crystal; space group; case; functional; remark; result; measured
In4ISe2S; Cm, #8; -; GGA-PBE; -; "ρ_calc 5.009 g/cm³; mean nearest-neighbor separation 2.782 Å; a-axis lattice constant 11.93 Å; unit-cell edge length b 7.036 Å; c 8.463 Å; lattice angle β of the conventional cell 133.6 deg"; -
In; I-43d, #220; -; r²SCAN; -; "mean nearest-neighbor separation 3.194 Å; a-axis lattice constant 6.829 Å; average of the 8 shortest interatomic distances from the In site 3.194 Å"; -
V3WO8; P2/m, #10; -; SevenNet-l3i5 (machine-learned potential); doubtful: it relaxed to a cell whose proportions differ from the given one's by over 8%; B0 187 GPa; -
CdSnNSb; P3m1; -; PET-OMat-S (machine-learned potential); without LO-TO splitting; maximum zone-center phonon frequency (no LO-TO splitting) 533 cm^-1; -
4H diamond (C); P63/mmc; +0.8% uniaxial strain along [0001]; GGA-PBEsol; -; "lowest zone-center optical phonon frequency (negative if imaginary) 387.5 cm^-1; mean high-frequency relative permittivity 5.880; direction-averaged n(0) 2.425"; "unstrained C (Fd-3m): electronic permittivity 5.7; unstrained C (diamond, Fd-3m): refractive index 2.42 (at 514.5 nm)"
ordered Hf0.75Zr0.25O2; Amm2, #38; -; GGA-PBE; -; "ρ_calc 9.238 g/cm³; mean nearest-neighbor separation 2.066 Å"; -
trigonal Ti2C; R-3m, #166; -1.5% (10-10) biaxial strain; GGA-PBE; -; calculated VBM–CBM gap 0.00 eV; -
ordered Al0.5In0.5; P4/mmm, #123; -; GGA-PBE; -; DOS near EF (about ±0.4 eV) 0.437 states/eV per atom; -
Ni3In; Pm-3m; -; PET-OMat-S (machine-learned potential); -; heat of formation -0.05 eV atom⁻¹; Ni3In (P63/mmc): formation enthalpy -0.122 eV per atom (at 298 K)
ordered ZnSn0.5Ge0.5O3; R3, #146; +3% (0001) biaxial strain; SevenNet-0 (machine-learned potential); -; "total energy per atom referenced to zero strain 20.58 meV atom⁻¹; direction-averaged in-plane stress σip (positive for tension) 9.847 GPa"; -
WIr3O8; Cmmm; -; GGA-PBE; -; "ρ_calc 10.98 g/cm³; mean nearest-neighbor separation 1.978 Å; a-axis lattice constant 6.481 Å; unit-cell edge length b 6.551 Å; c 6.329 Å; average of the 6 shortest interatomic distances from the Ir site 2.031 Å"; -
CoPt2Fe; Pmmm, #47; -; MACE-MPA-0 (machine-learned potential); without LO-TO splitting; maximum zone-center phonon frequency (no LO-TO splitting) 207 cm^-1; -
P2O3; P42/mcm, #132; -; GGA-PBEsol; -; DOS near EF (about ±0.2 eV) 0.202 states/eV per atom; -
Mn2FePd9; P4/mmm, #123; -; GGA-PBEsol; -; calculated VBM–CBM gap 0.00 eV; -
CdP2; I4122, #98; -; PBEsol+D3(BJ); -; cell volume per atom 20.8 Å³/atom; CdP2 (Pna21): volume 23.07 Å³/atom (diffraction)
Mg2ZrO4; Fd-3m, #227; -; GGA-PBE; -; heat of formation -2.99 eV atom⁻¹; -